## YPdGa in P$\bar{6}$2m, -1.6% biaxial strain in the (0001) plane
r²SCAN-L results
volume: 19.4 Å³ per atom

## CoAu$_5$ in P4/mmm, +1.5% biaxial strain in the (001) plane
OFR2 results
volume: 16.3 Å³ per atom

## Ti$_4$CrN$_4$ in I4/m
HISS results
remark: doubtful
volume: 10.2 Å³ per atom

## Ni$_5$Cu$_2$Au$_2$ in Immm, +2% biaxial strain in the (001) plane
PBEsol results
volume: 12.4 Å³ per atom

## orthorhombic MnCoSi, +3% biaxial strain in the (001) plane
PBEsol results
volume: 11.9 Å³ per atom
observed: unstrained MnCoSi (Pnma): volume = 12.27 Å³/atom (diffraction)

## calcium carbide in I4/mmm, at 4 GPa
PBEsol results
volume: 14.6 Å³ per atom
observed: CaC2 (P-1) at ambient pressure: volume = 16.32 Å³/atom (diffraction)

## Hf2TaS2Se4 in P3m1, +0.8% uniaxial strain along [0001]
r²SCAN+rVV10 results
volume: 23.4 Å³ per atom

## C$_6$GeSi$_5$ in P3m1
GFN1-xTB (tight binding) results
volume: 11.9 Å³ per atom